Formula	Symmetry	experimental value	Method	Result
LaInZnTeSe2	Pm	-	HSE06 hybrid DFT	calculated density 5.107 g/cm3; mean nearest-neighbour distance 2.813 Å; length of lattice vector a 9.381 Å; b-axis lattice constant 4.328 Å; c-axis lattice parameter 9.976 Å; β angle of the conventional unit cell 103.9 degrees
Ag₂In₂SO₃	Pm	-	DFT (PBEsol)	calculated density 6.995 g/cm3; mean nearest-neighbour distance 2.194 Å; length of lattice vector a 5.820 Å; b-axis lattice constant 3.414 Å; c-axis lattice parameter 6.673 Å; β angle of the conventional unit cell 109.8 degrees
Mg2InGa	F222	-	DFT (PBEsol)	calculated density 4.674 g/cm3; mean nearest-neighbour distance 3.020 Å; average distance between In and its 12 nearest neighbours 3.084 Å; average distance between Mg and its 12 nearest neighbours 3.084 Å
Ta₂TiVFe₂	C2/m	-	r2SCAN meta-GGA	calculated density 11.23 g/cm3; mean nearest-neighbour distance 2.536 Å; average distance between V and its 6 nearest neighbours 2.465 Å; average distance between Ti and its 6 nearest neighbours 2.467 Å
PdPt₃S₈	C2/m	-	r2SCAN meta-GGA	calculated density 7.290 g/cm3; mean nearest-neighbour distance 2.390 Å; length of lattice vector a 10.57 Å; b-axis lattice constant 7.354 Å; c-axis lattice parameter 7.668 Å; β angle of the conventional unit cell 133.6 degrees
CuAgAl₁₂	C2/m	-	DFT (PBEsol)	calculated density 3.719 g/cm3; mean nearest-neighbour distance 2.751 Å; length of lattice vector a 31.60 Å; b-axis lattice constant 2.834 Å; c-axis lattice parameter 4.945 Å; β angle of the conventional unit cell 93.07 degrees
LiMnPt2Sn2	P-4m2	-	r2SCAN meta-GGA	calculated density 9.636 g/cm3; mean nearest-neighbour distance 2.674 Å; average distance between Li and its 4 nearest neighbours 2.707 Å; average distance between Mn and its 4 nearest neighbours 2.658 Å
Y₂NbVO₈	I4̄m2	-	HSE06 hybrid DFT	calculated density 4.485 g/cm3; mean nearest-neighbour distance 1.854 Å; length of lattice vector a 7.178 Å; c-axis lattice parameter 6.461 Å; average distance between V and its 4 nearest neighbours 1.702 Å; average distance between Nb and its 4 nearest neighbours 1.829 Å
W₂Pt₆Cu₃Ag	I4mm	-	r2SCAN meta-GGA	calculated density 17.40 g/cm3; mean nearest-neighbour distance 2.682 Å; length of lattice vector a 3.943 Å; c-axis lattice parameter 22.55 Å; average distance between Cu and its 12 nearest neighbours 2.728 Å; average distance between Ag and its 12 nearest neighbours 2.790 Å
Hf3Ag	Pm-3n	-	r2SCAN meta-GGA	calculated density 13.01 g/cm3; mean nearest-neighbour distance 2.819 Å; length of lattice vector a 5.476 Å; average distance between Hf and its 14 nearest neighbours 3.182 Å
IrRh₃Al₁₂	Imm2	-	r2SCAN meta-GGA	calculated density 5.637 g/cm3; mean nearest-neighbour distance 2.501 Å; length of lattice vector a 4.257 Å; b-axis lattice constant 15.48 Å; c-axis lattice parameter 7.373 Å; average distance between Ir and its 11 nearest neighbours 2.659 Å
Sc2CuS2Te2O14	P-1	-	r2SCAN meta-GGA	calculated density 4.172 g/cm3; mean nearest-neighbour distance 1.716 Å; length of lattice vector a 5.258 Å; b-axis lattice constant 7.735 Å; c-axis lattice parameter 8.098 Å; average distance between Sc and its 8 nearest neighbours 2.346 Å
ZnCu₃O₄	Pm3̄m	-	DFT (PBEsol)	calculated density 7.159 g/cm3; mean nearest-neighbour distance 2.101 Å; length of lattice vector a 4.203 Å; average distance between Zn and its 6 nearest neighbours 2.101 Å; average distance between Cu and its 6 nearest neighbours 2.101 Å
CuAuInAlTe₄	I4̄	-	r2SCAN meta-GGA	calculated density 6.284 g/cm3; mean nearest-neighbour distance 2.635 Å; length of lattice vector a 6.227 Å; c-axis lattice parameter 12.44 Å; average distance between Cu and its 4 nearest neighbours 2.571 Å; average distance between Au and its 4 nearest neighbours 2.737 Å
Nb₂WSiGe	Pmc2₁	-	r2SCAN meta-GGA	calculated density 9.934 g/cm3; mean nearest-neighbour distance 2.545 Å; length of lattice vector a 3.557 Å; b-axis lattice constant 6.656 Å; c-axis lattice parameter 6.642 Å; average distance between Si and its 9 nearest neighbours 2.602 Å
ZnCuS₂	P4̄m2	-	DFT (PBEsol)	calculated density 4.447 g/cm3; mean nearest-neighbour distance 2.257 Å; average distance between Zn and its 4 nearest neighbours 2.300 Å; average distance between Cu and its 4 nearest neighbours 2.243 Å
Ni₂Pd₂Au₃In₂	Cm	-	r2SCAN meta-GGA	calculated density 13.37 g/cm3; mean nearest-neighbour distance 2.743 Å; length of lattice vector a 8.534 Å; b-axis lattice constant 4.072 Å; c-axis lattice parameter 8.455 Å; β angle of the conventional unit cell 103.3 degrees
cotunnite-type calcium hydride	-	density 1.9 g/cm³ (distorted PbCl2 type), a = 5.945, b = 3.592, c = 6.805 Å (powder X-ray diffraction, on the paper's own axes)	HSE06 hybrid DFT	calculated density 1.961 g/cm3; mean nearest-neighbour distance 2.290 Å; length of lattice vector a 5.903 Å; b-axis lattice constant 3.569 Å; c-axis lattice parameter 6.766 Å; average distance between H and its 3 nearest neighbours 2.354 Å
Mg₈SbAs₃N₂	Amm2	-	r2SCAN meta-GGA	calculated density 3.880 g/cm3; mean nearest-neighbour distance 2.295 Å; length of lattice vector a 5.917 Å; b-axis lattice constant 5.911 Å; c-axis lattice parameter 13.93 Å; average distance between Sb and its 9 nearest neighbours 2.967 Å
Hf2TiPd2Ni2As4	Pm	-	r2SCAN meta-GGA	calculated density 9.534 g/cm3; mean nearest-neighbour distance 2.467 Å; length of lattice vector a 6.433 Å; b-axis lattice constant 3.808 Å; c-axis lattice parameter 7.357 Å; β angle of the conventional unit cell 90.63 degrees
Ag₄AlGa₃Te₈	P1	-	HSE06 hybrid DFT	calculated density 5.752 g/cm3; mean nearest-neighbour distance 2.676 Å; length of lattice vector a 7.568 Å; b-axis lattice constant 8.421 Å; c-axis lattice parameter 8.394 Å; average distance between Ga and its 4 nearest neighbours 2.645 Å
Cu₂AlGaTe₄	C2	-	r2SCAN meta-GGA	calculated density 5.567 g/cm3; mean nearest-neighbour distance 2.593 Å; average distance between Ga and its 4 nearest neighbours 2.649 Å; average distance between Al and its 4 nearest neighbours 2.639 Å
TaW₅Au₂	P4̄m2	-	r2SCAN meta-GGA	calculated density 19.06 g/cm3; mean nearest-neighbour distance 2.604 Å; length of lattice vector a 5.067 Å; c-axis lattice parameter 5.070 Å; average distance between W and its 14 nearest neighbours 2.944 Å; average distance between Ta and its 14 nearest neighbours 2.951 Å
Cs₃KTa₃BiO₁₂	R3̄m	-	r2SCAN meta-GGA	calculated density 8.145 g/cm3; mean nearest-neighbour distance 2.202 Å; length of lattice vector a 11.67 Å; c-axis lattice parameter 7.169 Å; average distance between K and its 12 nearest neighbours 2.883 Å; average distance between Cs and its 12 nearest neighbours 2.933 Å